Simulation summary

ordered Ga0.5Al0.5 [R-3m, #166] (under biaxial strain of -3% in the (0001) plane) was studied in GGA-PBEsol (remark: doubtful: the k-mesh, or the interpolation on it, may be too coarse), where its volume equals 16.8 Å³/atom.
Within r2SCAN meta-GGA, anti-NiAs-type NbN (+1% uniaxial strain parallel to [0001]) is found to have a volume of 11.0 Å³/atom. As measured, unstrained NbN (P63/mmc) has a volume of 10.55 Å³/atom (diffraction).
rocksalt HfN [Fm-3m, #225] was studied in GGA-PBEsol, where its volume equals 11.4 Å³/atom. When it is measured, the volume is 11.53 Å³/atom (diffraction).
CoNi3Si8 [C2/m, #12] (under biaxial strain of +1% in the (100) plane) was studied in vdW-DF-C09, where its volume equals 13.3 Å³/atom.
Cs2PdAgF6 [Fm-3m, #225] was studied in vdW-DF-cx, where its volume equals 16.9 Å³/atom.
Within GGA-PBEsol, CdZnTe2 [P3m1] is found to have a volume of 30.8 Å³/atom.
Within GGA-PBEsol, CdTe [I-4m2] (remark: doubtful) is found to have a volume of 26.6 Å³/atom. In the lab, CdTe (F-43m) shows a volume of 34.01 Å³/atom (diffraction).
Within GFN1-xTB (tight binding), Ge2Si [C2/m, #12] is found to have a volume of 23.5 Å³/atom.
Sr3Ir2S7 [C2/m] was studied in GGA-PBEsol, where its volume equals 20.8 Å³/atom.
Within MACE-MPA-0 (machine-learned potential), SiZr2TiO8 [C2/m, #12] is found to have a volume of 11.2 Å³/atom.
Within MACE-MPA-0 (machine-learned potential), BeZnSTe [Cm, #8] (under biaxial strain of -1.6% in the (001) plane) is found to have a volume of 20.7 Å³/atom.
Hg2Zn2S3Se [P3m1, #156] was studied in PET-OMat-S (machine-learned potential), where its volume equals 24.3 Å³/atom.
Pt2Ni2GeSi3 [Pm, #6] (under biaxial strain of -1.6% in the (001) plane) was studied in GGA-PBEsol, where its volume equals 13.5 Å³/atom.
Within spline MEAM (force field), Ta [Im-3m] (+1% biaxial strain in the (001) plane) is found to have a volume of 18.5 Å³/atom. Experiment gives unstrained Ta (Im-3m) a volume of 18.01 Å³/atom (diffraction).
LaNiGa2 [Cmmm, #65] was studied in PET-OMAD-S (machine-learned potential), where its volume equals 19.1 Å³/atom.
Within PET-OMat-S (machine-learned potential), RbO3Cl [R3m, #160] (+0.8% uniaxial strain parallel to [1-100]) is found to have a volume of 20.1 Å³/atom. Measurements on unstrained RbO3Cl (R3m) find a volume of 17.51 Å³/atom (diffraction).